DFT results

Compound & Space group & Case & Method & Remark & Result & measured \\
\hline
ZrSi5N8 & Pm, No. 6 & - & DFT-PBE & - & computed direct band gap 2.692 eV & - \\
cubic Ag2O & Pn-3m & -1.6% biaxial strain in the (001) plane & MACE-MPA-0+D3(BJ) (machine-learned potential) & - & lowest ω_opt(Γ) (< 0 if imaginary) 24.48 1/cm & - \\
NiCl2 & Fm-3m & - & MACE-MPA-0 (machine-learned potential) & doubtful: it includes the strain energy of another functional's geometry & E − E(R-3m) 543.0 meV/atom & - \\
Ru2MoCN2 & P3m1, No. 156 & - & PET-MAD-S 1.6 (machine-learned potential) & - & E_f 0.31 eV/atom & - \\
Mg2PbSbBr3 & P4/mmm, No. 123 & at 2 gigapascals & RPBE & - & computed band gap Eg 0.00 eV & - \\
ScCu2InO4 & C2/m & +3% uniaxial strain along [001], other dimensions held & DFT-PBEsol & - & CBM effective mass 0.51 m_0 & - \\
MgZn3P2S & P4/mmm, No. 123 & - & AM05 & doubtful: it includes the strain energy of another functional's geometry & E_f -0.07 eV/atom & - \\
WSe2 & - & nanosheet & r²SCAN+rVV10 & - & electron affinity 3.65 eV & - \\
NaBiRu2O6 & R3 & - & WC & - & net magnetization 0.36 μB per atom & - \\
Mg2C & Fm-3m, No. 225 & -3.6% axial strain along [001] at fixed cross-section & DFT (LDA) & - & harmonic average of the effective mass of holes over crystal directions 0.430 m_0; energy difference ΔE with respect to the unstrained lattice 16.74 meV/atom; uniaxial normal stress (compression negative) -11.74 GPa & - \\
NiCuAl & Fmmm & - & DFT-PBE & - & density of electronic states g(E) within roughly 0.2 eV on either side of the Fermi level 0.455 states/eV per atom & - \\
TaWMo3Cu & R3m, No. 160 & - & DFT-PBEsol & - & density of electronic states g(E) within roughly 0.2 eV on either side of the Fermi level 0.707 states/eV per atom & - \\
HfWTi2C4 & C2/m & +1.8% shear strain between [100] and [010] & SevenNet-0 (machine-learned potential) & - & energy difference ΔE with respect to the unstrained lattice 1.620 meV/atom; τ 2.658 GPa & - \\
hexagonal Sb4GeTe7 & P-3m1 & - & rev-vdW-DF2 & doubtful: the gap is so narrow that the bands may be crossed or inverted & computed direct band gap 0.120 eV & - \\
YScTa2O8 & P2, No. 3 & +1.6% axial strain along [010] at fixed cross-section & DFT-PBEsol & doubtful & harmonic average of the effective mass of holes over crystal directions 2.961 m_0 & - \\
AlN & P63/mmc & started as NiAs type & DFT-PBE & without LO-TO splitting & ω_max(Γ) 777 1/cm & AlN (F-43m): highest zone-centre phonon = 646 cm⁻¹ (film, infrared spectroscopic ellipsometry) \\
InCuO & P4222, No. 93 & - & DFT-r2SCAN & - & computed band gap Eg 0.00 eV & - \\
pyrophanite (MnTiO3) & - & +2% axial strain along [0001] at fixed cross-section & rigid-ion Morse (force field) & - & energy difference ΔE with respect to the unstrained lattice 3.099 meV/atom; uniaxial normal stress (compression negative) 4.380 GPa & - \\
ordered ZnS0.5Se0.5 & P-4m2, No. 115 & (110) biaxial strain, ε = -1.5% & DFT-PBE & - & strain perpendicular to the (110) plane 1.702 % & - \\
HgZrTa2O8 & Cm & - & TPSS & - & computed direct band gap 1.860 eV & - \\
LuGaAl2O6 & R3, No. 146 & - & PBE+D3 & - & harmonic average of the effective mass of holes over crystal directions 3.073 m_0 & - \\
1T-HfS2 & - & - & MS2 & - & computed band gap Eg 1.04 eV & band gap = 1.9 eV \\
CdSiO3 & C2/m, No. 12 & at the lattice parameters of HgSiO3 & vdW-DF & doubtful & harmonic average of the effective mass of holes over crystal directions 2.354 m_0 & - \\
ZnSn3O4 & P4mm, No. 99 & - & DFT-HSE06 & - & computed band gap Eg 1.72 eV & - \\